Computed values

monoclinic thallium hafnium sulfide (Tl2HfS3) in No. 11
functional: r2SCAN meta-GGA
formation energy: -1.18 eV per atom

trigonal sodium yttrium bromide (Na3YBr6) in No. 162
functional: DFT (PBE)
formation energy: -1.72 eV per atom

tetragonal calcium platinum fluoride (CaPtF4) in No. 140
functional: r2SCAN meta-GGA
volume: 13.7 Å³ per atom

orthorhombic thallium mercury chloride (TlHgCl3) in No. 62
functional: HSE06 with spin-orbit coupling
excess of the least direct gap over the band gap by HSE06 with spin-orbit coupling: 0.00 eV
narrowing of HSE06's band gap by spin-orbit coupling: 0.04 eV

rhombohedral intermetallic LiCa9 in No. 166
functional: r2SCAN meta-GGA
density: 1.47 g/cm³
cohesive energy: 1.99 eV/atom
states at Fermi level: 1.301 per eV per atom

NaRe3O2N4 in C2/c
functional: r2SCAN meta-GGA
formation energy: -0.68 eV per atom

hexagonal intermetallic Zr3Be5Zn in No. 189
functional: r2SCAN meta-GGA
density: 4.98 g/cm³
energy above competing phases: 39 meV/atom
cohesive energy: 4.38 eV/atom
states at Fermi level: 0.53 per eV per atom

orthorhombic TaO2Cl in No. 63
functional: r2SCAN+rVV10
density: 6.54 g/cm³
energy above competing phases: 9 meV/atom
cohesive energy: 6.52 eV/atom

cubic sodium nickel fluoride (NaNiF3) in No. 221
functional: r2SCAN linear response, Monte Carlo
Néel temperature by linear response: 335 K
measured: NaNiF3 (Pnma): Néel temperature = 156 K

rhombohedral SrAl2O(BO3)2 in No. 155
functional: HSE06 hybrid DFT
calculated least direct gap: 6.45 eV

cubic intermetallic Ti2RePd in No. 225
functional: DFT (PBE)
calculated band gap: 0.00 eV

hexagonal thulium gold silicide (TmAuSi) in No. 194
functional: DFT (PBE)
remark: 4f moments left out
net magnetic moment: 0.00 μB per atom

orthorhombic K2GeAs2 in No. 72
functional: r2SCAN meta-GGA
calculated least direct gap: 1.21 eV

RbGaH2 in Pnma
functional: a fit to the RPA's screening (on r2SCAN's bands)
inverse range of the screening: 1.09 Å⁻¹

orthorhombic radium chromium oxide (Ra4CrO5) in No. 63
functional: r2SCAN+U+rVV10
volume: 21.0 Å³ per atom

hexagonal NiCO3 in No. 182
functional: r2SCAN+U
net magnetic moment: 0.40 μB per atom